Formula & Symmetry & System & Functional & Remark & Result & lab value \\
\hline
B-Ta2O5 & C2/c & (001) surface, 13.4 Å film & DFT (PBEsol) & - & E_surf 1.69 J/m² & - \\
(010)-oriented Cs2PdTe2 surface & Immm & 16.4 Å film & hybrid DFT (HSE06) & - & average distance from each atom to its closest neighbor 3.077 Å; film thickness t from the outermost nuclear positions 15.65 Å; shortest interatomic contact 2.664 Å & - \\
Al3BN2P2 & P3m1 & neutral hydrogen interstitial defect (H_{i}), 32-atom cell & DFT (PBEsol) & - & electronic DOS in a window of about ±0.4 eV centered on the Fermi energy 0.053 states/eV per atom & - \\
GeMg2O6Si & Cm & - & DFT (PBEsol) & doubtful & mean clamped-ion dielectric constant 3.685; orientationally averaged refractive index in the long-wavelength limit 1.920 & - \\
I4Tl2Zn & P21 & - & DFT (PBEsol) & - & calculated largest energy gap near the Fermi level 2.688 eV; calculated electronic gap between occupied and empty levels 2.688 eV & - \\
(010)-oriented Al3InSb4 surface & Cm & 11.1 Å film & DFT (PBEsol) & - & E_vac − E_VBM 4.80 eV & - \\
Al4La & Immm & hafnium replacing lanthanum (Hf_{La}), 1 in 5 & DFT (r2SCAN) & doubtful: it includes the strain energy of another functional's geometry & substitution energy 2.77 eV & - \\
SnTe & P63/mmc & - & DFT (r2SCAN) & - & E_form -0.20 eV atom⁻¹ & SnTe (Fm-3m): formation enthalpy = -60.7 kJ/mol, or -0.315 eV/atom (298 K) \\
RuCuAl4 & P4/mmm & neutral Cu-on-Ru antisite, 24-atom cell, from the pure elements & DFT (PBEsol) & - & E_form 0.13 eV & - \\
honeycomb IrLi2O3 & - & - & SevenNet-l3i5 (machine-learned potential) & - & shear modulus (VRH average) 45.13 GPa; E_Hill 118.2 GPa; Poisson's ratio νH in the Hill approximation 0.310; isotropic aggregate VP 4.674 km/s; vt (polycrystal) 2.454 km/s; ΘD (elastic) 387.4 K & - \\
O3SrTi & R3m & - & DFT (r2SCAN) & - & volume per atom 12.0 Å³/atom & O3SrTi (Pm-3m): volume = 11.85 Å³/atom (diffraction) \\
CaPt2B2C & I4/mmm & - & DFT (r2SCAN) & - & electronic DOS in a window of about ±0.4 eV centered on the Fermi energy 0.155 states/eV per atom & - \\
LaB7C & P-6m2 & - & DFT (PBEsol) & doubtful: the cell and its end members may not have kept one structure & LaC8–LaB8 mixing energy (P6/mmm endmembers as reference) -71.01 meV per atom & - \\
kagome KSb5V3 & - & neutral missing antimony atom (Va_{Sb}) (3-fold site), 27-atom cell, from the pure elements & LAK & doubtful: it includes the strain energy of another functional's geometry & E_form 0.65 eV & - \\
CoGaHfNi & F-43m & - & DFT (r2SCAN) & - & electronic DOS in a window of about ±0.2 eV centered on the Fermi energy 0.220 states/eV per atom; average Fermi velocity 4.941 10⁵ m/s; spin polarization ratio near the Fermi energy 49.66 %; largest on-site spin moment 1.485 μ_B & - \\
VTaC2 & C2/m & (100) surface, 6.5 Å film & DFT (PBEsol) & - & E_surf 1.68 J/m² & - \\